First-principles data

Task: estimate the r2SCAN+D3(BJ) result for C12H12N2Te2 in P-1 (under uniaxial strain of +1.5% in the [001] direction).
Answer: lattice parameter along the a axis 6.747 angstrom, unit-cell edge length b 7.458 angstrom, c 7.804 angstrom, volumetric mass density 2.299 g/cm3, average nearest-neighbour interatomic distance 1.218 angstrom and shortest N–neighbor distance in the first coordination shell 1.334 angstrom

Task: estimate the r2SCAN result for MoWO6 in P4mm (-2% (001) biaxial strain).
Answer: lattice parameter along the a axis 5.191 angstrom, volumetric mass density 5.618 g/cm3, average nearest-neighbour interatomic distance 1.795 angstrom and largest Mo–ligand distance in the first coordination shell 1.869 angstrom

Task: estimate the HSE06 result for Ba2UP2O10 in C2/m.
Answer: lattice parameter along the a axis 12.62 angstrom, unit-cell edge length b 5.503 angstrom, c 7.041 angstrom, volumetric mass density 5.115 g/cm3, average nearest-neighbour interatomic distance 1.731 angstrom and lattice angle β of the conventional cell 102.8 degrees
As measured, Ba2UP2O10 (C2/m) has a = 12.602, b = 5.388, c = 6.953 Å (293 K, X-ray diffraction, on the paper's own axes).

Q: What does r2SCAN+D3(BJ) give for Sb2AsS2 in C2/m?
A: The lattice parameter along the a axis is 10.85 angstrom, the unit-cell edge length b is 3.944 angstrom, the c is 12.51 angstrom, the volumetric mass density is 5.216 g/cm3, the average nearest-neighbour interatomic distance is 2.462 angstrom and the lattice angle β of the conventional cell is 114.5 degrees.
As measured, it has a density of 5.21 g/cm³ (paakkonenite).

Task: estimate the r2SCAN result for W2Pt4Ni3 in C2/m (under uniaxial strain of -2.4% in the [100] direction).
Answer: lattice parameter along the a axis 8.405 angstrom, unit-cell edge length b 3.832 angstrom, c 7.987 angstrom, volumetric mass density 17.97 g/cm3, average nearest-neighbour interatomic distance 2.583 angstrom and shortest Pt–neighbor distance in the first coordination shell 2.560 angstrom

Q: What does r2SCAN+D3(BJ) give for SbO2IF8 in P21/c (at 2 GPa)?
A: The lattice parameter along the a axis is 5.313 angstrom, the unit-cell edge length b is 9.549 angstrom, the c is 12.01 angstrom, the volumetric mass density is 4.795 g/cm3, the average nearest-neighbour interatomic distance is 1.837 angstrom and the shortest F–neighbor distance in the first coordination shell is 1.822 angstrom.
In the lab, SbO2IF8 (P21/c) shows a = 5.72, b = 9.96, c = 12.56 Å (single crystal, single-crystal X-ray diffraction, on the paper's own axes).

Task: estimate the r2SCAN result for RuRh2In3 in P4/mmm.
Answer: lattice parameter along the a axis 3.215 angstrom, c 9.572 angstrom, volumetric mass density 10.93 g/cm3 and average nearest-neighbour interatomic distance 2.765 angstrom

Q: What does r2SCAN give for NbWGe2Si2 in C2/m (at 5 GPa)?
A: The lattice parameter along the a axis is 8.701 angstrom, the unit-cell edge length b is 3.268 angstrom, the c is 6.553 angstrom, the volumetric mass density is 9.179 g/cm3, the average nearest-neighbour interatomic distance is 2.648 angstrom and the shortest Nb–neighbor distance in the first coordination shell is 2.700 angstrom.